Computed values

Crystal, Symmetry, Case, Method, Result, lab value
OsAgS₃, #161, "iridium atom occupying an osmium lattice site, on 1 of 6 sublattice sites", DFT (PBE), DOS within ~0.4 eV of EF 0.683 states/eV per atom, -
PtTe, #166, -, PET-MAD-S 1.6 (machine-learned potential), volume 24 Å3/atom, volume = 22.65 Å³/atom (diffraction)
ordered TiSi₀.₇₅Ge₀.₂₅, #69, "scandium atom occupying a titanium lattice site (site 2 of 2), on 1 of 16 sublattice sites", DFT (r2SCAN), ΔE_sub 0.2 eV, -
Mo₂S₂SeTe, #156, -, DFT-LDA, computed width of the largest electronic gap close to EF 0.340 eV; computed occupied-unoccupied gap 0.340 eV, -